Simulation summary

crystal & space group & system & functional & result & lab value \\
\hline
NiAs-type MnSb & P63/mmc & - & PBE & net magnetization 1.6 μB per atom & saturation moment per atom = 1.75 μB \\
Co7Hf4Ge6 & Im-3m & biaxially strained by +1.2% in the (110) plane & PBEsol & E_strain 4.741 meV/atom; ⟨σ_∥⟩ (tension positive) 4.522 GPa & - \\
Pt2Ru3 & P-3m1 & - & PBE & formation energy per atom 0.7 eV per atom & - \\
MoW2Si6 & C222 & uniaxial [100] strain of +2.4% & PBE & maximum distance from Si to its first-shell neighbors 2.739 Å; average lateral strain -0.431 % & - \\
CaBaSb4 & Pm & - & PBE & calculated energy gap 0.0 eV & - \\
Sn3C2Ge & P63mc & - & PET-OMat-S (machine-learned potential) & volume 20 Å^3/atom & - \\
Ni9PtFeMn & Amm2 & - & PET-OMat-S (machine-learned potential) & volume 11 Å^3/atom & - \\
Tl2As2HfS6 & P-3 & - & HSE06@PBE & calculated energy gap 2.5 eV & - \\